Computed values

Task: estimate the DFT-PBEsol result for rhombohedral UAu2Sn in No. 166 (+0.75% strain applied along the [1-100] axis).
Answer: total magnetic moment per atom 0.0 μB/atom

Q: What does BEEF-vdW give for triclinic C12H36Cl12O6S6Tc3 in No. 2 (external pressure of 3 GPa) (remark: doubtful)?
A: The average electron effective mass is 7.90 m_0.

Q: What does DFT-PBEsol give for tetragonal SnGe4SiN8 in No. 82?
A: The average electron effective mass is 0.22 m_0.

Q: What does DFT-r2SCAN give for KIrF6 in R-3m?
A: The energy at which optical absorption first reaches 10 per micrometre is 3.143 eV and the imaginary part of the refractive index at 589 nm is 0.000.

Task: estimate the PET-OMAD-S (machine-learned potential) result for Li4Zn3 in R-3m (started as C2/m).
Answer: compression modulus 39 GPa

Q: What does WC give for Sc3InO in Pm-3m?
A: The density of states N(E) averaged over approximately E_F ± 0.2 eV is 0.675 states/eV per atom.

Q: What does DFT-PBEsol give for cubic RhGa in No. 198 (+2% biaxial strain parallel to (001))?
A: The E_strained − E_unstrained is 9.449 meV per atom and the mean biaxial stress (tension positive) is 5.454 GPa.

Task: estimate the DFT-PBEsol result for SrRh2O6 in P-31m.
Answer: total magnetic moment per atom 0.1 μB/atom

Q: What does DFT-r2SCAN give for CdCeCu2 in P63/mmc (remark: doubtful)?
A: The spin polarization near the Fermi level is 41.91 %.

Q: What does DFT-HSE06 give for rhombohedral Cs3MoO3Br3 in No. 146?
A: The theoretical band gap is 3.9 eV.

Task: estimate the SevenNet-l3i5 (machine-learned potential) result for orthorhombic NaTi2O4 in No. 44.
Answer: E_form -2.7 eV atom⁻¹

Task: estimate the DFT (LDA) result for CoNiAl2 in Pmma (+2% biaxial strain in the (010) plane).
Answer: density of states N(E) averaged over approximately E_F ± 0.2 eV 0.502 states/eV per atom

Task: estimate the r2SCAN+D3(BJ) result for monoclinic C6H10F6N2Si in No. 13 (external pressure of 2 GPa).
Answer: V/N 8 Å^3/atom
Experiment gives C6H10F6N2Si (P2/c) at ambient pressure a volume of 9.40 Å³/atom (100 K, diffraction).

Q: What does DFT-HSE06 give for tetragonal Sr2PdLi in No. 123?
A: The V/N is 32 Å^3/atom.

Task: estimate the HSE06+D3 result for tetragonal CO2 (carbon dioxide) in No. 136 (initialized in the P42/mnm phase) (remark: doubtful: two programs disagree under rVV10).
Answer: unit-cell parameter a 4.346 Å

Q: What does DFT-PBEsol give for In3P2As in I-4m2?
A: The C33 is 88.32 GPa, the C44 is 39.86 GPa, the Poisson's ratio ν_H in the Hill approximation is 0.293, the empirical Vickers hardness estimate is 4.545 GPa, the polycrystalline longitudinal sound velocity is 4.502 km/s and the polycrystalline transverse sound velocity is 2.437 km/s.

Q: What does DFT (LDA) give for monoclinic SnGe2Br6 in No. 12?
A: The V/N is 29 Å^3/atom.

Q: What does PET-OMat-S (machine-learned potential) give for orthorhombic Sc3Li4Si4 in No. 71?
A: The Hill shear modulus is 53.93 GPa, the polycrystalline Young's modulus (Hill) is 129.5 GPa, the Poisson's ratio ν_H in the Hill approximation is 0.201, the polycrystalline longitudinal sound velocity is 7.473 km/s, the polycrystalline transverse sound velocity is 4.573 km/s and the Debye temperature Θ_D from the average sound velocity is 595.4 K.

Q: What does DFT-PBEsol give for Mg6NiGa2 in P-62m?
A: The compression modulus is 52 GPa.

Q: What does DFT-PBEsol give for Y4ZnPdAu2Al8 in Cm?
A: The density of states N(E) averaged over approximately E_F ± 0.4 eV is 0.371 states/eV per atom.

Task: estimate the DFT-HSE06 result for monoclinic BaNaBiTe3 in No. 11.
Answer: theoretical lowest direct bandgap 1.119 eV

Q: What does DFT-r2SCAN give for tetragonal GeSnC in No. 109?
A: The E_form is 0.8 eV atom⁻¹.

Task: estimate the DFT-PBEsol result for AgSnBi2Te4 in P2/m (at 2 GPa).
Answer: V/N 29 Å^3/atom

Q: What does MS2 give for orthorhombic CoPd in No. 51 (+3% biaxial strain parallel to (001))?
A: The theoretical band gap is 0.0 eV.
In experiments on unstrained Pd0.5Co0.5 (alloy), the band gap is 0 eV (metallic, no gap).